| compound | symmetry | case | functional | average volume per atom [A^3/atom] | measured |
|---|---|---|---|---|---|
| Al1 Ga1 N2 | Cm | - | PBEsol | 11 | - |
| Ta3AlC2 MAX phase | - | under biaxial strain of -1.2% in the (10-10) plane | PET-OMat-S (machine-learned potential) | 13 | unstrained Ta3AlC2 (P63/mmc): volume = 13.18 Å³/atom (293 K, diffraction) |